Computed values

Cd7 Mg1 Se8 (P3m1) by PET-OMat-S (machine-learned potential) -> volume 29.5 Å³ per atom
Ag2 Cu1 Sn1 (P2₁/m), under biaxial strain of +2% in the (001) plane by r2SCAN -> density of states within about 0.2 eV of the Fermi level 0.245 states/eV per atom, mean in-plane stress, positive in tension 1.264 GPa
Pd2 S2 Se1 Te1 (Pc), +2.4% uniaxial strain parallel to [001] by HSE06 -> calculated smallest direct gap 1.781 eV
Mo1 Nb1 S8 W2 (P3m1) by PBE+D3(BJ) -> volume 17.6 Å³ per atom
O8 Ti1 V3 (P2/m), at 10 GPa by LDA -> density of states within about 0.4 eV of the Fermi level 0.555 states/eV per atom, spin polarisation near the Fermi level 49.70 %, largest spin moment on one atom 0.812 μB
Mn3 Na2 Nb1 O8 (R3̄m) by PBEsol (remark: not the ground state) -> net magnetic moment 0.84 μB per atom
ditantalum pentoxide (Ta₂O₅) (Cmmm) by optB88-vdW -> volume 13.8 Å³ per atom [expt.: Ta2O5 (Pmmm): volume 12.73 Å³/atom (diffraction)]
Ge2 N4 Si1 (Imma), Imma starting geometry no. 1 by PBEsol -> lattice constant a 5.705 Å, lattice constant b 5.731 Å, lattice constant c 8.092 Å, density 5.759 g/cm³, mean distance to the nearest neighbour 1.902 Å, shortest distance from Si to another atom 1.894 Å
C2 Ge2 Si3 Zr1 (R3m), at 12 GPa by PBEsol -> lattice constant a 2.981 Å, lattice constant c 42.56 Å, density 5.243 g/cm³, mean distance to the nearest neighbour 2.079 Å, shortest distance from Si to its first shell of neighbours 1.808 Å, longest distance from Si to its first shell of neighbours 2.593 Å
C2 Hf3 N3 Zr2 (Cm), under biaxial strain of -3% in the (100) plane by PBE -> longest distance from Zr to its first shell of neighbours 2.336 Å, strain normal to the (100) plane 1.856 %
Mg1 Te3 Zn2 (P3m1) by MACE-MPA-0 (machine-learned potential) -> shear modulus (Hill average) 17.09 GPa, Young's modulus (Hill average) 45.17 GPa, elastic constant C11 69.12 GPa, elastic constant C12 30.08 GPa, elastic constant C13 25.72 GPa, elastic constant C33 77.97 GPa
Al3 As1 Ga2 P4 (Imm2) by HSE03 -> calculated band gap 2.02 eV
zinc silicon nitride (ZnSiN₂) (R3m), under biaxial strain of +1.5% in the (0001) plane by MACE-MPA-0 (machine-learned potential) -> volume 11.1 Å³ per atom
Ge4 Mo1 Ti3 (R3) by PBEsol -> density of states within about 0.2 eV of the Fermi level 0.770 states/eV per atom
tantalum(III) nitride (TaN) (P6₃/mmc) by PBE -> density of states within about 0.2 eV of the Fermi level 0.162 states/eV per atom, mean Fermi velocity 4.274 10⁵ m/s
Bi1 S1 Sb1 Te2 (R3m) by r2SCAN+D3(BJ) -> formation energy -0.23 eV per atom
alpha-GeTe (R3m), -1.5% biaxial strain in the (11-20) plane by PBEsol (remark: without LO-TO splitting) -> highest zone-center phonon frequency 117 cm⁻¹ [expt.: unstrained GeTe (rhombohedral, R3m): highest zone-centre phonon 122 cm⁻¹ (A1 mode, Raman)]
Sn2Ge5Si5 (P1) by PET-OMAD-S (machine-learned potential) -> volume 23.2 Å³ per atom
PbLaFe2O6 (R32) by revTPSS (remark: doubtful: it includes the strain energy of another functional's geometry) -> formation energy -1.84 eV per atom
C2 Hf2 N3 Nb3 (Imm2) by MACE-MPA-0 (machine-learned potential) -> volume 11.4 Å³ per atom
Mo3 Sn1 Te8 (Pmm2) by SCAN (remark: doubtful: it includes the strain energy of another functional's geometry) -> formation energy -0.05 eV per atom
Mn1 Zn3 (P6₃/mmc), +2% uniaxial strain parallel to [11̄00] by PBEsol -> lattice constant a 5.425 Å, lattice constant c 4.249 Å, density 7.809 g/cm³, mean distance to the nearest neighbour 2.617 Å, shortest distance from Mn to its first shell of neighbours 2.616 Å, longest distance from Mn to its first shell of neighbours 2.725 Å [expt.: unstrained Mn1 Zn3 (ε', Ni3Sn type, P63/mmc): a = 2.75 Å (hcp subcell, metastable quenched phase)]
Ag1 As1 Sr1 (P6₃/mmc), -2.4% uniaxial strain parallel to [11̄00] by MACE-MPA-0 (machine-learned potential) (remark: without LO-TO splitting) -> highest zone-center phonon frequency 178 cm⁻¹
B2 NiMn (Pm-3m) by r2SCAN -> density 7.576 g/cm³, mean distance to the nearest neighbour 2.529 Å, lattice constant a 2.920 Å, mean distance from the Mn site to its 8 nearest neighbours 2.529 Å [expt.: a = 2.98 Å (diffraction)]
h-boron nitride (P6₃/mmc), under biaxial strain of -3% in the (0001) plane by vdW-DF (remark: doubtful) -> hole mass (harmonic mean over directions) 1.127 m_e
C3 Nb1 Ta2 (P6̄2m) by PET-OMat-S (machine-learned potential) (remark: without LO-TO splitting) -> highest zone-center phonon frequency 769 cm⁻¹
lanthanum lutetium oxide (LaLuO₃) (P3m1), applied [0001]–[11̄00] shear of +4.5% by revPBE -> calculated smallest direct gap 4.430 eV [expt.: LaLuO3 (Pnma): optical gap 5.6 eV (at an unstated temperature, on a single crystal)]
Ge1 O8 Si2 Sn1 (Cmm2) by SevenNet-l3i5 (machine-learned potential) -> lowest optical phonon at the zone centre (negative if imaginary) 177.7 cm⁻¹
C2 Si1 Ti1 (R3m) by PBEsol -> lowest optical phonon at the zone centre (negative if imaginary) 164.2 cm⁻¹, mean electronic relative permittivity 13.30, long-wavelength refractive index (mean over directions) 3.646
TaVCN (R3m) by SevenNet-0 (machine-learned potential) -> volume 10.1 Å³ per atom
Ge1 O8 Si3 (C2/m), under biaxial strain of +2% in the (100) plane by PBEsol -> mean electron effective mass 0.41 electron masses
SnGeSeTe (Pmn21), +2% uniaxial strain along [001], other dimensions held by rev-vdW-DF2 -> mean distance to the nearest neighbour 2.768 Å, shortest distance from Sn to its first shell of neighbours 2.764 Å, longest distance from Sn to its first shell of neighbours 2.846 Å